Calculated properties

InAl₂Sb₃ [P3m1]
functional: SevenNet-l3i5 (machine-learned potential)
elastic modulus C44: 13.03 GPa

M-type yttrium orthotantalate
functional: DFT-LDA
theoretical direct band gap: 4.125 eV
experiment: band gap = 5.0 eV (transmittance)

layered LiTiO₂, [1-100] axis strained uniaxially by -0.8%
functional: DFT (PBE)
V/N: 9.2 A^3/atom

SnPtS₄, 2D form, biaxial strain ε∥ = +3.6%
functional: DFT (PBEsol)
VBM depth below vacuum: 6.26 eV